Ge2Si in C2/m, +0.5% equibiaxial strain in (001) / DFT (PBE) (remark: without LO-TO splitting) / highest optical phonon frequency at Γ 448 cm-1
LiBiSe3 in R-3c / DFT (PBEsol) (remark: without LO-TO splitting) / highest optical phonon frequency at Γ 392 cm-1
Cd3Mn2Te5 in R-3m / MACE-MPA-0 (machine-learned potential) (remark: not the ground state; without LO-TO splitting) / highest optical phonon frequency at Γ 150 cm-1
beta-cristobalite SiO2 in Fd-3m, (111) plane strained biaxially by +1%, remaining dimensions unchanged / Tersoff (force field) (remark: without LO-TO splitting) / highest optical phonon frequency at Γ 1207 cm-1 [measured: unstrained SiO2 (P42/mnm): highest zone-centre phonon = 966.2 cm⁻¹ (Raman)]
GaAl5PAs5 in Cm / GFN1-xTB (tight binding) (remark: without LO-TO splitting) / highest optical phonon frequency at Γ 400 cm-1
rock-salt ZnO in Fm-3m, +0.5% biaxial strain in the (001) plane / r2SCAN+D3(BJ)-ATM (remark: without LO-TO splitting) / highest optical phonon frequency at Γ 268 cm-1 [measured: unstrained ZnO (P63mc): highest zone-centre phonon = 551.7 cm⁻¹ (single crystal, 10 K, inelastic neutron scattering)]
CdBr2, 2D form / DFT (PBE) (remark: without LO-TO splitting) / highest optical phonon frequency at Γ 170 cm-1
HfNbV2O8 in P2 / CHGNet 0.3.0 (machine-learned potential) (remark: without LO-TO splitting) / highest optical phonon frequency at Γ 724 cm-1
cubic Li3Bi in Fm-3m, -1.2% biaxial strain in the (001) plane / DFT (PBEsol) (remark: without LO-TO splitting) / highest optical phonon frequency at Γ 328 cm-1
Co2PtNi in Cmmm / EAM (force field) (remark: without LO-TO splitting) / highest optical phonon frequency at Γ 284 cm-1
Na3LiI4 in R-3m / PET-MAD-S 1.6 (machine-learned potential) (remark: without LO-TO splitting) / highest optical phonon frequency at Γ 253 cm-1
β-GaN, ε = +1.5% along [111], all other strain components zero / DFT (PBEsol) (remark: without LO-TO splitting) / highest optical phonon frequency at Γ 526 cm-1 [measured: unstrained GaN (F-43m): highest zone-centre phonon = 552 cm⁻¹]
Y2Sc5GaN8 in P4/mmm, +2% equibiaxial strain in (001) / SevenNet-l3i5 (machine-learned potential) (remark: without LO-TO splitting) / highest optical phonon frequency at Γ 659 cm-1
BiTeCl, 2D form, uniaxially strained by +0.8% along a shortest lattice vector / SevenNet-0 (machine-learned potential) (remark: without LO-TO splitting) / highest optical phonon frequency at Γ 172 cm-1
FeSi-type RuSi in P213 / DFT (PBEsol) (remark: without LO-TO splitting) / highest optical phonon frequency at Γ 448 cm-1
CuPt-ordered Ga0.5Al0.5As in R3m / SevenNet-l3i5 (machine-learned potential) (remark: without LO-TO splitting) / highest optical phonon frequency at Γ 332 cm-1